DFT results

Calculations on a 2D slab of Mo1 Se1 Te1 (bilayer, 180° twist, Te on top of Se) with LDA (remark: doubtful) yield an electron affinity (EA) of 4.96 eV.

With PBE+D2, we obtain for ZnMnS2 [P3m1] a largest local spin magnetic moment μ_spin of 4.168 μB.

Calculations on orthorhombic Nb1 O8 Sc2 Ta1 [Cmmm] (superlattice period 1 + 1) with MACE-MPA-0 (machine-learned potential) yield an enthalpy of formation of -3.23 eV/atom.

Calculations on trigonal ordered Zr0.5Ti0.5 [P-3m1] (superlattice period 2 + 2) with EAM (force field) yield a mean atomic volume of 20.6 Å3/atom.

With HSE06@PBE, we obtain for hexagonal Al1 In1 O3 [P63/mmc] a theoretical band gap E_g of 3.99 eV.

Calculations on cubic Co4 Ti1 W1 [F-43m] with PBEsol yield a net spin moment of 0.15 μB/atom.

With PBEsol, we obtain for rhombohedral Cd1 Se1 Te1 Zn1 [R3m] an enthalpy of formation of -0.49 eV/atom.

Calculations on orthorhombic Al2 As1 In2 P2 Sb1 [Pmm2] (superlattice period 1 + 1) with RPBE yield a conduction-band effective mass of 0.12 m_e.

With PET-OMat-S (machine-learned potential), we obtain for Cu2MnSnSe2S2 [Fmm2] (1 + 1 superlattice) an enthalpy of formation of -0.38 eV/atom.

Calculations on a 2D slab of Bi1 S3 Sb1 (bilayer, 0° twist, S atop Bi) with PET-MAD-S 1.6+D3(BJ) (machine-learned potential) yield a bilayer E_bind per unit area of 0.334 J/m2.

With rVV10, we obtain for a sheet of WSeTe (two layers, parallel, Te over a hollow) (remark: doubtful) a VBM depth below vacuum of 5.43 eV.

With r2SCAN+D3(BJ), we obtain for trigonal WSeS (tungsten sulfoselenide) [P-3m1] (superlattice period 2 + 2) a theoretical band gap E_g of 0.97 eV. Experiment gives WSeS (P3m1) an optical gap of 1.84 eV (film, 1 layer, photoluminescence band centre).